First-principles data

With PET-OMAD-S (machine-learned potential), we obtain for Zr5CN4 in R-3m an elastic modulus C44 of 171.6 GPa, a ν_VRH of 0.251, a longitudinal wave speed cL in a polycrystal of 7.584 km s⁻¹, a polycrystalline transverse sound velocity of 4.376 km s⁻¹ and a θD^el of 632.2 K.
Calculations on delta′-Ti2N (+3% biaxial strain in the (001) plane, other dimensions held) with DFT-LDA yield an average DOS within approximately ±0.2 eV of the Fermi level of 0.450 states/eV per atom, an energy difference ΔE with respect to the unstrained lattice of 35.70 meV atom⁻¹ and an average in-plane stress (tensile positive) of 14.46 GPa.
Calculations on Mn3GaN in Pm-3m (spins alternating (111) planes) with DFT (PBE) yield an average DOS within approximately ±0.4 eV of the Fermi level of 0.751 states/eV per atom, a maximum site-projected spin moment of 1.712 Bohr magnetons and a ΔE vs. FM start of -30.52 meV per Mn atom. Experimentally, Mn3GaN (cubic, Pm-3m) has an ordered moment of 2.34 μB (for Mn, 4.2 K).
With GFN1-xTB (tight binding), we obtain for GeSi4 in R3m a conduction-band effective mass of 0.35 m0.
With DFT (PBEsol), we obtain for a two-dimensional structure of Sb2Te3 an E_vac − E_CBM of 4.3 eV.
With r2SCAN meta-GGA, we obtain for BaGeCO in P3m1 a volume per atom of 21 Å³ per atom.
With DFT (PBEsol), we obtain for Fe4GeSi3 in R3 (+3% biaxial strain in the (0001) plane, other dimensions held) (remark: doubtful: the gap is so narrow that the bands may be crossed or inverted) a calculated band gap of 0.1 eV.
Calculations on cubic perovskite PbTiO3 with GLLB-SC yield a calculated minimum direct energy gap of 3.048 eV.
With DFT-LDA, we obtain for Ga2AlN3 in Immm (-1% uniaxial strain along [100]) a volume per atom of 9 Å³ per atom.
Calculations on RbMg4ScAs4 in P2/m (+3% biaxial strain in the (001) plane) with DFT (PBEsol) (remark: doubtful) yield a conduction-band effective mass of 0.42 m0.
Calculations on InGa2BSb4 in P3m1 with DFT (PBE) yield a frequency of the lowest Γ-point optical mode (negative values denote imaginary frequencies) of 29.60 cm-1.
Calculations on pyrite-type FeTe2 with DFT (PBE) yield a volume per atom of 21 Å³ per atom. In experiments on FeTe2 (Pnnm), the volume is 21.44 Å³/atom (diffraction).
With r2SCAN+rVV10, we obtain for Mo3ReSe8 in Pmm2 a crystal density of 7.421 g cm⁻³, a mean nearest-neighbor separation of 2.518 angstrom, a lattice constant a of 3.291 angstrom, a unit cell dimension b of 13.10 angstrom, a unit-cell edge length c of 5.742 angstrom and an average Se-site bond length (3 nearest neighbors) of 2.531 angstrom.
With PBE+D3(BJ), we obtain for CdO in Pmn21 (on the lattice of SnO) (remark: doubtful) an average DOS within approximately ±0.4 eV of the Fermi level of 0.085 states/eV per atom.
Calculations on InVTe4 in P-6m2 (no spin) with DFT-LDA yield an energy difference E − EFM (reference initialized as FM) of -0.01 meV per V atom.
With rVV10, we obtain for In2ClI in Amm2 (+1.2% biaxial strain in the (001) plane) a volume per atom of 35 Å³ per atom.
Calculations on Al2PAs in R3m (-1.5% uniaxial strain along [1-100]) with DFT (PBEsol) yield a lattice constant a of 3.903 angstrom, a unit-cell edge length c of 19.37 angstrom, a crystal density of 3.087 g cm⁻³, a mean nearest-neighbor separation of 2.386 angstrom, a minimum distance from P to its nearest neighbors of 2.370 angstrom and a first-shell P bond distance (max.) of 2.392 angstrom.
With DFT (PBEsol), we obtain for MoGeSi in I4mm (+0.75% biaxial strain in the (001) plane) a strain perpendicular to the (001) plane of -0.308 %.
Calculations on HfWS2Se2 in P3m1 (at 2 GPa) with r2SCAN meta-GGA yield an average DOS within approximately ±0.4 eV of the Fermi level of 0.135 states/eV per atom.
Calculations on Na3As in P63/mmc with HSE06@PBE yield a calculated minimum direct energy gap of 0.723 eV.
Calculations on wurtzite CuCl in P63mc (+1% biaxial strain in the (0001) plane) with DFT (PBE) yield a lattice constant a of 3.869 angstrom, a unit-cell edge length c of 6.277 angstrom, a crystal density of 4.041 g cm⁻³, a mean nearest-neighbor separation of 2.357 angstrom, a minimum distance from Cu to its nearest neighbors of 2.357 angstrom and a first-shell Cu bond distance (max.) of 2.366 angstrom. When unstrained CuCl (P63mc) is measured, a = 3.91, c = 6.42 Å (high-temperature form, above 412 C). When unstrained CuCl (sphalerite, F-43m) is measured, the density is 4.139 g/cm³ (298 K, X-ray density).
Calculations on H2HgSnO4 in Pmc21 (+2% biaxial strain in the (001) plane) with r2SCAN meta-GGA yield an energy difference ΔE with respect to the unstrained lattice of 3.930 meV atom⁻¹ and an average in-plane stress (tensile positive) of 3.006 GPa.
Calculations on AlGaO3 in R3c (+1% uniaxial strain along [0001]) with DFT (PBEsol) yield a lattice constant a of 4.883 angstrom, a unit-cell edge length c of 13.34 angstrom, a crystal density of 5.234 g cm⁻³, a mean nearest-neighbor separation of 1.889 angstrom, a minimum distance from O to its nearest neighbors of 1.881 angstrom and a first-shell O bond distance (max.) of 2.095 angstrom.
Calculations on Zr2V3Ru in P63/mmc with DFT (PBE) yield a magnetic moment per atom of 0.0 μB/atom.
With DFT-LDA, we obtain for HfVTiO6 in P3m1 (at 15 GPa) a volume per atom of 9 Å³ per atom.
Calculations on Dy9Mn7Au14 in I4mm with DFT (PBE) yield a lattice constant a of 9.732 angstrom and a unit-cell edge length c of 13.45 angstrom.
With MACE-MPA-0 (machine-learned potential), we obtain for WTa in P21/m a volume per atom of 17 Å³ per atom.
Calculations on gamma-Si3N4 in Fd-3m (at 6 GPa) with GFN1-xTB (tight binding) yield a volume per atom of 9 Å³ per atom. Experiment gives Si3N4 (P63/m) at ambient pressure a volume of 10.42 Å³/atom (diffraction).
Calculations on L12 Pd3Fe with DFT (PBEsol) yield a magnetic moment per atom of 1.1 μB/atom. When it is measured, the saturation moment per atom is 0.975 μB (Cu3Au type (L1_2)).
Calculations on Pt4Ga7Al in Amm2 with rSCAN yield an average DOS within approximately ±0.4 eV of the Fermi level of 0.371 states/eV per atom.
Calculations on Hg5Se2Te3 in R3m (+1% biaxial strain in the (001) plane) with DFT (PBE) yield a calculated band gap of 0.0 eV.
Calculations on Pt4GeSi3 in Pmc21 (-1% uniaxial strain along [010]) with r2SCAN meta-GGA yield a volume per atom of 15 Å³ per atom.